cementite-type Pd₃Si was studied in RPBE, where its cell parameter a equals 5.954 Å, its cell length b equals 7.672 Å and its c-axis length equals 5.334 Å. When it is measured, a = 5.735, b = 7.555, c = 5.26 Å (diffraction, on the paper's own axes).
Within LDA, antimony selenoiodide [#62] is found to have a cell parameter a of 8.481 Å, a cell length b of 4.065 Å and a c-axis length of 10.247 Å. When it is measured, a = 8.698, b = 4.127, c = 10.412 Å (structure determination, on the paper's own axes).
Within BLYP, Ba3ZnSb2O9 [P63/mmc] is found to have a cell parameter a of 6.006 Å and a c-axis length of 14.871 Å. Measurements on it find a = 5.857 Å (6-layer polytype, 295 K, powder X-ray diffraction).
Within PBE0, iron aluminate [#227] is found to have a cell parameter a of 8.138 Å. As measured, FeAl2O4 (Fd-3m) has a = 8.17 Å.